{"formula": "cesium actinium zinc oxide (CsAcZnO₃)", "sg": "P2₁/m", "xc": "r²SCAN shifted to the HSE06 gap", "refractive index at long wavelengths": 1.80, "electronic permittivity": 3.25, "refractive index at 589 nm": 1.84, "birefringence at long wavelengths": 0.078, "birefringence at 589 nm": 0.086, "Abbe number": 30}
{"formula": "thallium calcium lanthanum bromide (TlCaLaBr₆)", "sg": "P-31c", "xc": "r²SCAN+rVV10 shifted to the HSE06 gap", "refractive index at long wavelengths": 1.82, "electronic permittivity": 3.33, "refractive index at 589 nm": 1.87, "birefringence at long wavelengths": 0.021, "birefringence at 589 nm": 0.022, "Abbe number": 28}
{"formula": "Li(H₂Se)(SeH)", "sg": "C2/m", "xc": "r²SCAN+rVV10 shifted to the HSE06 gap", "refractive index at long wavelengths": 1.86, "electronic permittivity": 3.45, "refractive index at 589 nm": 1.92, "birefringence at long wavelengths": 0.207, "birefringence at 589 nm": 0.247, "Abbe number": 19}
{"formula": "LiPbClF₂", "sg": "Cmcm", "xc": "r²SCAN shifted to the HSE06 gap", "refractive index at long wavelengths": 1.83, "electronic permittivity": 3.34, "refractive index at 589 nm": 1.87, "birefringence at long wavelengths": 0.080, "birefringence at 589 nm": 0.092, "Abbe number": 29}
{"formula": "RbSCl3", "sg": "P-1", "xc": "r²SCAN+rVV10 shifted to the HSE06 gap", "refractive index at long wavelengths": 1.85, "electronic permittivity": 3.42, "refractive index at 589 nm": 1.91, "birefringence at long wavelengths": 0.447, "birefringence at 589 nm": 0.516, "Abbe number": 19}
{"formula": "rubidium lithium copper bromide (RbLiCuBr₄)", "sg": "P-1", "xc": "r²SCAN+rVV10 shifted to the HSE06 gap", "refractive index at long wavelengths": 1.88, "electronic permittivity": 3.54, "refractive index at 589 nm": 2.34, "birefringence at long wavelengths": 0.129, "birefringence at 589 nm": 0.331, "onset of direct absorption at 1 per μm [eV]": 2.11}
{"formula": "Sn₂PoS₆", "sg": "P-31m", "xc": "r²SCAN shifted to the HSE06 gap with spin–orbit coupling", "refractive index at long wavelengths": 3.11, "electronic permittivity": 9.66, "refractive index at 589 nm": 4.13, "birefringence at long wavelengths": 0.336, "birefringence at 589 nm": 0.701, "onset of direct absorption at 1 per μm [eV]": 1.75}
{"formula": "rubidium manganese chloride (Rb₆MnCl₈)", "sg": "Fm-3m", "xc": "r²SCAN+U+rVV10 shifted to the HSE06 gap", "refractive index at long wavelengths": 1.54, "electronic permittivity": 2.39, "refractive index at 589 nm": 1.56, "Abbe number": 47, "onset of direct absorption at 1 per μm [eV]": 5.85, "computed onset above band gap [eV]": 0.96}
{"formula": "barium vanadium sulfide (Ba₃V₂S₇)", "sg": "P6₃", "xc": "r²SCAN+rVV10 shifted to the HSE06 gap", "refractive index at long wavelengths": 2.49, "electronic permittivity": 6.22, "refractive index at 589 nm": 2.26, "birefringence at long wavelengths": 0.427, "birefringence at 589 nm": 1.503, "onset of direct absorption at 1 per μm [eV]": 1.73}
{"formula": "CsTl₂AsCl₆", "sg": "R-3", "xc": "r²SCAN+rVV10 shifted to the HSE06 gap", "refractive index at long wavelengths": 1.97, "electronic permittivity": 3.87, "refractive index at 589 nm": 2.04, "birefringence at long wavelengths": 0.004, "birefringence at 589 nm": 0.006, "Abbe number": 18}
{"formula": "KLi2SbS4", "sg": "I-42m", "xc": "r²SCAN shifted to the HSE06 gap", "refractive index at long wavelengths": 2.09, "electronic permittivity": 4.37, "refractive index at 589 nm": 2.18, "birefringence at long wavelengths": 0.035, "birefringence at 589 nm": 0.043, "Abbe number": 15}
{"formula": "AgInGeTe4", "sg": "I-4", "xc": "r²SCAN+rVV10 shifted to the HSE06 gap", "refractive index at long wavelengths": 3.27, "electronic permittivity": 10.7, "refractive index at 589 nm": 4.18, "birefringence at long wavelengths": 0.025, "birefringence at 589 nm": 0.402, "onset of direct absorption at 1 per μm [eV]": 1.50}
{"formula": "CsAg(NO₃)₂", "sg": "C2/m", "xc": "r²SCAN shifted to the HSE06 gap", "refractive index at long wavelengths": 1.66, "electronic permittivity": 2.76, "refractive index at 589 nm": 1.69, "birefringence at long wavelengths": 0.141, "birefringence at 589 nm": 0.154, "Abbe number": 37}
{"formula": "barium aluminum plutonium sulfide (Ba₂AlPuS₅)", "sg": "Cmc2₁", "xc": "r²SCAN+rVV10 shifted to the HSE06 gap", "refractive index at long wavelengths": 2.24, "electronic permittivity": 5.03, "refractive index at 589 nm": 2.43, "birefringence at long wavelengths": 0.122, "birefringence at 589 nm": 0.345, "onset of direct absorption at 1 per μm [eV]": 2.15}
{"formula": "C₂₄H₂₆Cr", "sg": "P-1", "xc": "r²SCAN+rVV10 shifted to the HSE06 gap", "refractive index at long wavelengths": 1.87, "electronic permittivity": 3.51, "refractive index at 589 nm": 1.95, "birefringence at long wavelengths": 0.363, "birefringence at 589 nm": 0.668, "onset of direct absorption at 1 per μm [eV]": 2.07}
{"formula": "YHCl₂", "sg": "P6₃/mmc", "xc": "r²SCAN+rVV10 shifted to the HSE06 gap", "refractive index at long wavelengths": 1.95, "electronic permittivity": 3.79, "refractive index at 589 nm": 1.99, "birefringence at long wavelengths": 0.114, "birefringence at 589 nm": 0.129, "Abbe number": 32}
{"formula": "C₁₀H₆O₂N₂F₆", "sg": "P-1", "xc": "r²SCAN+rVV10 shifted to the HSE06 gap", "refractive index at long wavelengths": 1.72, "electronic permittivity": 2.95, "refractive index at 589 nm": 1.77, "birefringence at long wavelengths": 0.428, "birefringence at 589 nm": 0.514, "Abbe number": 17}
{"formula": "ordered GaSe₀.₅S₀.₅", "sg": "P-3m1", "lab value": "GaSe0.5S0.5 (alloy, P63/mmc): electronic permittivity 6.21 (single-oscillator fit of optical refractive index)", "xc": "r²SCAN+rVV10 shifted to the HSE06 gap", "refractive index at long wavelengths": 2.58, "electronic permittivity": 6.65, "refractive index at 589 nm": 2.76, "birefringence at long wavelengths": 0.050, "birefringence at 589 nm": 0.016, "onset of direct absorption at 1 per μm [eV]": 2.46}
{"formula": "Rb₄AtBr₃", "sg": "Cmmm", "xc": "r²SCAN+rVV10 shifted to the HSE06 gap", "refractive index at long wavelengths": 1.66, "electronic permittivity": 2.75, "refractive index at 589 nm": 1.69, "birefringence at long wavelengths": 0.002, "birefringence at 589 nm": 0.002, "Abbe number": 30}
{"formula": "palladium plutonium oxide (PdPuO₄)", "sg": "P2₁/c", "xc": "r²SCAN shifted to the HSE06 gap", "refractive index at long wavelengths": 2.95, "electronic permittivity": 8.71, "refractive index at 589 nm": 4.07, "birefringence at long wavelengths": 0.295, "birefringence at 589 nm": 1.849, "onset of direct absorption at 1 per μm [eV]": 1.97}
{"formula": "C13H14ClN", "sg": "P21", "xc": "r²SCAN+rVV10 shifted to the HSE06 gap", "refractive index at long wavelengths": 1.79, "electronic permittivity": 3.22, "refractive index at 589 nm": 1.86, "birefringence at long wavelengths": 0.148, "birefringence at 589 nm": 0.178, "Abbe number": 16}
{"formula": "Rb2CaF4", "sg": "I4/mmm", "xc": "r²SCAN shifted to the HSE06 gap", "refractive index at long wavelengths": 1.42, "electronic permittivity": 2.02, "refractive index at 589 nm": 1.43, "birefringence at long wavelengths": 0.004, "birefringence at 589 nm": 0.004, "Abbe number": 97}
{"formula": "RbLi₂SbI₆", "sg": "R-3", "xc": "r²SCAN+rVV10 shifted to the HSE06 gap", "refractive index at long wavelengths": 2.16, "electronic permittivity": 4.65, "refractive index at 589 nm": 2.34, "birefringence at long wavelengths": 0.076, "birefringence at 589 nm": 0.113, "Abbe number": 7.5}
{"formula": "cesium rubidium neptunium sulfide (Cs₃Rb₂NpS₆)", "sg": "C2/m", "xc": "r²SCAN+rVV10 shifted to the HSE06 gap", "refractive index at long wavelengths": 2.16, "electronic permittivity": 4.67, "refractive index at 589 nm": 2.58, "birefringence at long wavelengths": 0.048, "birefringence at 589 nm": 0.136, "onset of direct absorption at 1 per μm [eV]": 2.31}